Computed values

## PrEuTiO$_{4}$ in P2$_{1}$, No. 4
r²SCAN+U results
remark: 4f moments left out; the magnetic order is undecided
maximum local magnetic moment: 6.62 μB
saturation magnetic polarisation J$_{s}$: 0.95 T
ferromagnetic stabilization energy relative to the lowest competing magnetic order: 0.0 meV per magnetic atom

## Co$_{4}$AgZn$_{5}$ in P4/mmm, No. 123
DFT-PBEsol results
remark: the magnetic order is undecided
maximum local magnetic moment: 0.72 μB
saturation magnetic polarisation J$_{s}$: 0.19 T
unsigned degree of spin polarisation at E$_{F}$: 73 %
ferromagnetic stabilization energy relative to the lowest competing magnetic order: 3 meV per magnetic atom

## Nb$_{2}$Cr$_{3}$C$_{4}$ in R$\bar{3}$m, No. 166
DFT (r2SCAN) results
remark: the magnetic order is undecided
maximum local magnetic moment: 2.04 μB
saturation magnetic polarisation J$_{s}$: 0.26 T
unsigned degree of spin polarisation at E$_{F}$: 2 %
ferromagnetic stabilization energy relative to the lowest competing magnetic order: -98 meV per magnetic atom

## LaMn$_{2}$SnBi$_{5}$ in P3m1, No. 156
r²SCAN+rVV10 results
maximum local magnetic moment: 4.27 μB
unsigned degree of spin polarisation at E$_{F}$: 12 %

## ScSi$_{2}$O$_{6}$ in I4/mcm, No. 140
DFT (r2SCAN) results
remark: the magnetic order is undecided
maximum local magnetic moment: 0.40 μB
saturation magnetic polarisation J$_{s}$: 0.13 T
ferromagnetic stabilization energy relative to the lowest competing magnetic order: 0.0 meV per magnetic atom

## Ag$_{2}$Ir$_{2}$O$_{5}$ in P2/m, No. 10
DFT (r2SCAN) results
remark: the magnetic order is undecided
maximum local magnetic moment: 0.06 μB
saturation magnetic polarisation J$_{s}$: 0.01 T
unsigned degree of spin polarisation at E$_{F}$: 6 %
ferromagnetic stabilization energy relative to the lowest competing magnetic order: 0.0 meV per magnetic atom

## Fe$_{2}$Au$_{5}$As$_{3}$ in P2$_{1}$, No. 4
r²SCAN+rVV10 results
maximum local magnetic moment: 2.86 μB
saturation magnetic polarisation J$_{s}$: 0.00 T
unsigned degree of spin polarisation at E$_{F}$: 0.00 %
ferromagnetic stabilization energy relative to the lowest competing magnetic order: -18 meV per magnetic atom

## RbTlFeCrVO$_{5}$(PO$_{4}$) in C2/m, No. 12
r²SCAN+U results
remark: the magnetic order is undecided
maximum local magnetic moment: 3.95 μB
saturation magnetic polarisation J$_{s}$: 0.00 T
ferromagnetic stabilization energy relative to the lowest competing magnetic order: -35 meV per magnetic atom

## Ti$_{2}$Pt$_{3}$Ag in P4/mmm, No. 123
DFT (r2SCAN) results
remark: the magnetic order is undecided
maximum local magnetic moment: 0.26 μB
saturation magnetic polarisation J$_{s}$: 0.00 T
unsigned degree of spin polarisation at E$_{F}$: 0.00 %
ferromagnetic stabilization energy relative to the lowest competing magnetic order: -3 meV per magnetic atom

## CrTeI in P2$_{1}$/m, No. 11
r²SCAN+rVV10 results
maximum local magnetic moment: 3.22 μB
saturation magnetic polarisation J$_{s}$: 0.00 T
ferromagnetic stabilization energy relative to the lowest competing magnetic order: -5 meV per magnetic atom

## ReCoCu2AuGe in P31m
DFT (r2SCAN) results
maximum local magnetic moment: 0.89 μB
saturation magnetic polarisation J$_{s}$: 0.01 T
unsigned degree of spin polarisation at E$_{F}$: 4 %
ferromagnetic stabilization energy relative to the lowest competing magnetic order: -17 meV per magnetic atom

## MnPtGe in Pnma, No. 62
DFT (r2SCAN) results
maximum local magnetic moment: 4.15 μB
saturation magnetic polarisation J$_{s}$: 0.00 T
unsigned degree of spin polarisation at E$_{F}$: 0.00 %
ferromagnetic stabilization energy relative to the lowest competing magnetic order: -50 meV per magnetic atom
lab value: MnPtGe (P-62c): saturation moment per atom 1.1 μB (powder, 1.8 K, SQUID magnetometry)

## Cr2CuAs2 in Immm
r²SCAN+rVV10 results
remark: the magnetic order is undecided
maximum local magnetic moment: 2.97 μB
saturation magnetic polarisation J$_{s}$: 0.00 T
unsigned degree of spin polarisation at E$_{F}$: 0.00 %
ferromagnetic stabilization energy relative to the lowest competing magnetic order: -68 meV per magnetic atom

## FeScSe$_{3}$ in P$\bar{1}$, No. 2
r²SCAN+rVV10 results
maximum local magnetic moment: 3.36 μB
saturation magnetic polarisation J$_{s}$: 0.00 T
ferromagnetic stabilization energy relative to the lowest competing magnetic order: -391 meV per magnetic atom

## LaNdMn$_{2}$As$_{2}$Te$_{2}$ in P2$_{1}$/m, No. 11
r²SCAN+rVV10 results
remark: 4f moments left out
maximum local magnetic moment: 4.03 μB
saturation magnetic polarisation J$_{s}$: 0.00 T
ferromagnetic stabilization energy relative to the lowest competing magnetic order: -367 meV per magnetic atom

## SrFe$_{2}$O$_{3}$(O$_{2}$) in Amm2, No. 38
r²SCAN+U results
maximum local magnetic moment: 3.66 μB
saturation magnetic polarisation J$_{s}$: 0.00 T
ferromagnetic stabilization energy relative to the lowest competing magnetic order: -270 meV per magnetic atom

## Mn$_{4}$NiIr in P4/mmm, No. 123
DFT (r2SCAN) results
maximum local magnetic moment: 3.73 μB
saturation magnetic polarisation J$_{s}$: 0.00 T
unsigned degree of spin polarisation at E$_{F}$: 31 %
ferromagnetic stabilization energy relative to the lowest competing magnetic order: -229 meV per magnetic atom

## Ti$_{3}$O$_{5}$ in Cmc2$_{1}$, No. 36
r²SCAN+U results
maximum local magnetic moment: 0.64 μB
saturation magnetic polarisation J$_{s}$: 0.00 T
ferromagnetic stabilization energy relative to the lowest competing magnetic order: -9.5 meV per magnetic atom

## Mn$_{3}$Au in P6$_{3}$/mmc, No. 194
DFT (r2SCAN) results
maximum local magnetic moment: 4.13 μB
saturation magnetic polarisation J$_{s}$: 0.71 T
unsigned degree of spin polarisation at E$_{F}$: 8 %
ferromagnetic stabilization energy relative to the lowest competing magnetic order: -85 meV per magnetic atom

## Rh$_{2}$WO$_{7}$ in P2$_{1}$/c, No. 14
r²SCAN+rVV10 results
remark: the magnetic order is undecided
maximum local magnetic moment: 0.44 μB
saturation magnetic polarisation J$_{s}$: 0.21 T
unsigned degree of spin polarisation at E$_{F}$: 4 %
ferromagnetic stabilization energy relative to the lowest competing magnetic order: 1 meV per magnetic atom

## Bi$_{2}$CrS$_{4}$ in C2/m, No. 12
r²SCAN+rVV10 results
remark: the magnetic order is undecided
maximum local magnetic moment: 3.34 μB
saturation magnetic polarisation J$_{s}$: 0.29 T
unsigned degree of spin polarisation at E$_{F}$: 100 %
ferromagnetic stabilization energy relative to the lowest competing magnetic order: 5 meV per magnetic atom

## TlRuO4 in P21/c
DFT (r2SCAN) results
maximum local magnetic moment: 1.24 μB
saturation magnetic polarisation J$_{s}$: 0.00 T
ferromagnetic stabilization energy relative to the lowest competing magnetic order: -199 meV per magnetic atom

## FeNbO$_{4}$ in C2/m, No. 12
DFT (r2SCAN) results
maximum local magnetic moment: 3.81 μB
saturation magnetic polarisation J$_{s}$: 0.00 T
ferromagnetic stabilization energy relative to the lowest competing magnetic order: -127 meV per magnetic atom

## SrLaFe$_{2}$HO$_{5}$ in P4/mmm, No. 123
r²SCAN+U results
maximum local magnetic moment: 3.71 μB
saturation magnetic polarisation J$_{s}$: 0.00 T
ferromagnetic stabilization energy relative to the lowest competing magnetic order: -388 meV per magnetic atom

## Mo2Co3Si in P63/mmc
DFT (r2SCAN) results
remark: the magnetic order is undecided
maximum local magnetic moment: 0.72 μB
saturation magnetic polarisation J$_{s}$: 0.11 T
unsigned degree of spin polarisation at E$_{F}$: 19 %
ferromagnetic stabilization energy relative to the lowest competing magnetic order: -2 meV per magnetic atom

## Cu$_{3}$Zn$_{2}$O$_{5}$ in P$\bar{4}$m2, No. 115
DFT (r2SCAN) results
maximum local magnetic moment: 0.60 μB
saturation magnetic polarisation J$_{s}$: 0.00 T
ferromagnetic stabilization energy relative to the lowest competing magnetic order: -42.3 meV per magnetic atom

## ScHf2TiGe2 in P-4m2
DFT (r2SCAN) results
maximum local magnetic moment: 1.06 μB
saturation magnetic polarisation J$_{s}$: 0.00 T
unsigned degree of spin polarisation at E$_{F}$: 0.00 %
ferromagnetic stabilization energy relative to the lowest competing magnetic order: -44 meV per magnetic atom

## Fe$_{2}$O(O$_{2}$)$_{2}$ in I422, No. 97
r²SCAN+U results
maximum local magnetic moment: 3.62 μB
saturation magnetic polarisation J$_{s}$: 0.00 T
ferromagnetic stabilization energy relative to the lowest competing magnetic order: -325 meV per magnetic atom

## MoSeF7 in P-1
r²SCAN+U+rVV10 results
maximum local magnetic moment: 1.75 μB
saturation magnetic polarisation J$_{s}$: 0.00 T
ferromagnetic stabilization energy relative to the lowest competing magnetic order: -1 meV per magnetic atom

## LaVS4 in P-1
r²SCAN+rVV10 results
remark: the magnetic order is undecided
maximum local magnetic moment: 1.54 μB
saturation magnetic polarisation J$_{s}$: 0.12 T
unsigned degree of spin polarisation at E$_{F}$: 64 %
ferromagnetic stabilization energy relative to the lowest competing magnetic order: 1 meV per magnetic atom

## Ag$_{5}$TiS$_{4}$ in P2/c, No. 13
r²SCAN+rVV10 results
remark: the magnetic order is undecided
maximum local magnetic moment: 0.38 μB
ferromagnetic stabilization energy relative to the lowest competing magnetic order: -2 meV per magnetic atom

## ZnFeOCl$_{3}$ in P2$_{1}$/c, No. 14
r²SCAN+U+rVV10 results
maximum local magnetic moment: 3.74 μB
saturation magnetic polarisation J$_{s}$: 0.00 T
ferromagnetic stabilization energy relative to the lowest competing magnetic order: -164 meV per magnetic atom